crystal & space group & theory & remark & net magnetic moment μ [μB per atom] & experiment \\
\hline
Ti2Ag2CoCuAl2 & P-4m2 & GGA-PBEsol & - & 0.05 & - \\
NpNi2Si2 & I4/mmm & HSE & not the ground state & 0.73 & - \\
WVS4 & R3m & r²SCAN+D3(BJ) & - & 0.16 & - \\
FePt$_6$Cu & I4/mmm, No. 139 & BEEF-vdW & - & 0.00 & FePt6Cu (alloy, Pm-3m): saturation moment per atom 0.5125 μB (5 K, SQUID magnetization at 5 T) \\